r2SCAN gives InGa3O6 (R3) (temperature: 300) a LTC in the direction of easiest heat flow at 300 K from the phonon Boltzmann equation at the r2SCAN level of 9.64 W m-1 K-1, an average LTC at 300 K excluding isotope scattering, from r2SCAN Boltzmann transport calculations of 9.28 W m-1 K-1, a Γ_4ph/Γ_total of heat-carrying phonons at 300 K (r2SCAN, BTE) of 4.2 %, a phonon mean-free-path at a normalised accumulated thermal conductivity of 0.5 at 300 K (Peierls–Boltzmann equation, r²SCAN) of 60.3 nm, a BTE-calculated LTC along the a axis at 300 K using r2SCAN of 9.04 W m-1 K-1 and a lattice thermal conductivity along the b axis at 300 K (BTE, r2SCAN) of 9.04 W m-1 K-1.
r2SCAN+rVV10, from the Fermi surface gives Pt2Sc3 (I4/mmm) an average plasma frequency ω_p of 5.04 eV.
r2SCAN gives Heusler AlCo2Zr a CIELAB chroma C*_ab of 4, a color coordinate L* of 73, an a* (+ red, − green) of 0.00, a CIELAB yellow-blue coordinate b* of -4, a minimum plasma frequency over polarization directions of 1.11 eV and an intermediate principal plasma energy normalized to the largest of 1.
MPB, on r2SCAN with the gap of HSE06 gives O9Sr3Ta2Zn (P-3m1) a minimum wavelength for anomalous GVD in a waveguide of 590 nm.
r2SCAN gives the (106) face of As3GeInZn (I-42d) a surface energy per unit area of 0.66 J/m^2.
r2SCAN gives MgTaRu2 (Fm-3m) a ρ of 11.26 g/cc, an E_compound − E_competing phases of 10 meV per atom, a crystal binding energy relative to isolated atoms of 5.94 eV atom⁻¹ and a DOS at E_F of 0.70 per eV per atom.
r2SCAN predicts that the (11-1) face of O6Si2Zr (C2/c) has a surface energy per unit area of 1.00 J/m^2.
HSE06 predicts that Ge5Te6 (R-3) has a computed smallest direct gap of 0.99 eV.
r2SCAN predicts that cation-ordered wurtzite N4WZn3 has a computed smallest direct gap of 3.19 eV.
Meep, on r2SCAN+U with the gap of HSE06 predicts that CuGdO8W2 (P-1) has a polarization extinction ratio (PER) of the wire grid at 248 nm of 3.1 dB and a wire-grid polarizer transmittance at 248 nm of 88 %.
r2SCAN+rVV10 predicts that TaGe2 (P6222) has a width of the energy window where the principal components of Re ε differ in sign of 0.00 eV, a CIELAB chroma C*_ab of 2, a color coordinate L* of 80, an a* (+ red, − green) of -2, a CIELAB yellow-blue coordinate b* of 1 and a minimum plasma frequency over polarization directions of 3.80 eV.
r2SCAN+D4 gives Ge4Se9 (Pca21) a magnetization M of 0.00 μB per atom.
isotropic Eliashberg theory in r2SCAN predicts that antiperovskite InLa3N has an isotropic Eliashberg T_c (r2SCAN, SOC-corrected where applicable) of 0.0 K.
r2SCAN gives the (110) surface of Co4Ga3Ge (Im-3m) a surface energy per unit area of 1.35 J/m^2.
an optimally tuned hybrid with spin-orbit coupling gives CuKSe3Zr (Cmcm) a computed bandgap of 1.25 eV. Experimentally, it has a band gap of 0.9 eV (powder, diffuse reflectance).
r2SCAN+rVV10 predicts that GaSr3Zn (Cmcm) has a G of 17 GPa and a Young's modulus (Y) of 40 GPa.
r2SCAN predicts that Fe3Ni5 (Cmmm) has a ρ of 8.68 g/cc, an E_compound − E_competing phases of 13 meV per atom, a crystal binding energy relative to isolated atoms of 4.76 eV atom⁻¹ and a DOS at E_F of 0.51 per eV per atom.
anisotropic Eliashberg theory in r2SCAN gives BCMo2 (Cmcm) an anisotropic Eliashberg T_c (r2SCAN) of 13.6 K. Measurements on it find a superconducting temperature of 5.4 K.
r2SCAN predicts that C3GeNb6 (P21/m) has a volume per atom of 14.3 Å³/atom.
Slack's formula on r2SCAN's elastic constants predicts that O12Y4Zr3 (P-1) has a phonon thermal conductivity at T = 300 K (Slack model) of 8.0 W m-1 K-1.
r2SCAN gives B2BaSe6 (Cmce) a volume per atom of 25.7 Å³/atom. As measured, it has a volume of 24.85 Å³/atom (diffraction).
r2SCAN predicts that ordered Ba0.5Sr0.5NiO3 (P-6m2) has a ρ of 5.78 g/cc, an E_compound − E_competing phases of 21 meV per atom and a crystal binding energy relative to isolated atoms of 4.95 eV atom⁻¹.
the Boltzmann equation for a metal (r2SCAN, scaled by Ziman's formula, with PBEsol's spin-orbit correction) predicts that CrW7 (R-3m) has a r2SCAN Ziman electron-phonon resistivity at 77 K, SOC-corrected where applicable of 1.04 μΩ·cm.
r2SCAN gives the (12-32) face of InO6Y3 (R-3) a surface energy per unit area of 1.47 J/m^2.
r2SCAN predicts that AgCrF4 (P21/c) has a bulk modulus K of 49 GPa.
r2SCAN+U gives Cr3O8Rb (C2/m) a lowest optical phonon frequency at Γ of 56 1/cm.
r2SCANh gives O5Sc2Ti (Cmc21) (remark: without LO-TO splitting) an ω_max(Γ) of 758 1/cm.
r2SCAN gives PbSSc2 (R-3m) a bulk modulus K of 80 GPa.
HSE06 predicts that BaCuSiTe3 (Pc) has a computed bandgap of 2.15 eV. Experimentally, BaCuSiTe3 (monoclinic) has a band gap of 1.65 eV.
r2SCAN+rVV10 predicts that BrSe4Sn4 (I4/m) has a plasma frequency ω_p along a of 1.67 eV, a b-axis plasma energy ħω_p of 1.67 eV, a plasma frequency ω_p along c of 4.67 eV and a largest plasma energy ħω_p along any direction of 4.67 eV.
revTPSS gives LaFeB (P4/nmm) (remark: the magnetic order is undecided) a magnetization M of 0.25 μB per atom.
r2SCAN predicts that the (100) face of CaIn2O4 (Fd-3m) (remark: may be polar) has a surface energy per unit area of 1.61 J/m^2.